With DFT (PBEsol), we obtain for triclinic MgCd₅S₄Te₂ (space group #1) a heat of formation of -0.65 eV atom⁻¹.
Calculations on monoclinic FeNi₂S₄ (space group #12) with SevenNet-0 (machine-learned potential) (remark: doubtful: it relaxed to a cell whose proportions differ from the given one's by over 8%) yield a heat of formation of -0.34 eV atom⁻¹.
Calculations on tetragonal NiCu₄ (space group #87) with PET-OMat-S (machine-learned potential) yield a heat of formation of 0.00 eV atom⁻¹.
With optB86b-vdW, we obtain for tetragonal Li₂CaSiS₄ (space group #121) a heat of formation of -1.49 eV atom⁻¹.
Calculations on triclinic SbAs₃N₄O₄ (space group #1) with hybrid DFT (HSE06) yield a heat of formation of -0.13 eV atom⁻¹.
With DFT (PBEsol), we obtain for monoclinic Ba₄PN (space group #10) a heat of formation of -0.64 eV atom⁻¹.
Calculations on tetragonal TaNi₆Sn (space group #123) with DFT (PBEsol) yield a heat of formation of -0.31 eV atom⁻¹.
With DFT (r2SCAN), we obtain for rhombohedral CaYS₂ (space group #166) a heat of formation of -2.38 eV atom⁻¹.
Calculations on tetragonal LaGa₃Al (space group #107) with DFT (r2SCAN) yield a heat of formation of -0.53 eV atom⁻¹.
With PET-OMAD-S (machine-learned potential), we obtain for Cd2Hg4Te3SSe2 (space group P1) a heat of formation of -0.26 eV atom⁻¹.
With r2SCAN+rVV10, we obtain for trigonal V₂MoS₅Te (space group #156) a heat of formation of -0.96 eV atom⁻¹.
Calculations on trigonal Hf₄Al₂CN (space group #164) with optB86b-vdW yield a heat of formation of -0.98 eV atom⁻¹.
Calculations on monoclinic Nb₅Ga (space group #10) with MACE-MPA-0 (machine-learned potential) yield a heat of formation of -0.13 eV atom⁻¹.
Calculations on trigonal TiTa₂W₃N₆ (space group #156) with hybrid DFT (HSE06) (remark: doubtful: it includes the strain energy of another functional's geometry) yield a heat of formation of -0.74 eV atom⁻¹.
Calculations on cubic CuSnBi (space group #216) with OFR2 yield a heat of formation of 0.12 eV atom⁻¹.
With OFR2, we obtain for rhombohedral CoPt₃ (space group #166) (remark: doubtful: it includes the strain energy of another functional's geometry) a heat of formation of -0.04 eV atom⁻¹.
With r2SCAN+SOC, we obtain for Ag2ZnGeS3Te (space group Cm) a heat of formation of -0.38 eV atom⁻¹.
With RPA@r2SCAN, we obtain for trigonal Y₂N (space group #164) a heat of formation of -1.16 eV atom⁻¹.
With DFT (LDA), we obtain for monoclinic PbMgS₂ (space group #12) (remark: doubtful: it includes the strain energy of another functional's geometry) a heat of formation of -1.04 eV atom⁻¹.
Calculations on tetragonal Sc₂RuCd₂ (space group #139) with rev-vdW-DF2 yield a heat of formation of -0.44 eV atom⁻¹.
With DFT (r2SCAN), we obtain for Ti2AgAl3 (space group Cmmm) a heat of formation of -0.37 eV atom⁻¹.
With PBEsol+D3(BJ), we obtain for monoclinic Ba₂Zn₃Al (space group #8) (remark: doubtful: it includes the strain energy of another functional's geometry) a heat of formation of -0.15 eV atom⁻¹.
With DFT (r2SCAN), we obtain for CaAgGa3 (space group I-4m2) a heat of formation of -0.40 eV atom⁻¹.
Calculations on ZrPt6Si4 (space group P-6m2) with optB88-vdW yield a heat of formation of -0.69 eV atom⁻¹.
With PET-MAD-S 1.6 (machine-learned potential), we obtain for Hg3ZnSe4 (space group I-42m) a heat of formation of -0.40 eV atom⁻¹.
With SevenNet-l3i5 (machine-learned potential), we obtain for orthorhombic CuGaSeTe (space group #24) a heat of formation of -0.37 eV atom⁻¹.
With PET-OMAD-S (machine-learned potential), we obtain for tetragonal CaMgScAg₃ (space group #139) a heat of formation of -0.26 eV atom⁻¹.
With MACE-MPA-0 (machine-learned potential), we obtain for NbTi3Si2Ge2 (space group Pmmm) a heat of formation of -0.44 eV atom⁻¹.
With mBEEF, we obtain for Ta2ZrAsP2 (space group Amm2) (remark: doubtful: it includes the strain energy of another functional's geometry) a heat of formation of -0.85 eV atom⁻¹.
With DFT (LDA), we obtain for hexagonal AuCu₃ (space group #194) a heat of formation of -0.04 eV atom⁻¹. When AuCu3 (Pm-3m) is measured, the formation enthalpy is -28.45 kJ/mol (quoted from Orr).
Calculations on Hg3S2Se (space group Cmc21) with MS2 (remark: doubtful: it includes the strain energy of another functional's geometry) yield a heat of formation of -0.13 eV atom⁻¹.
With DFT (r2SCAN), we obtain for tetragonal WPtAu (space group #107) a heat of formation of 0.01 eV atom⁻¹.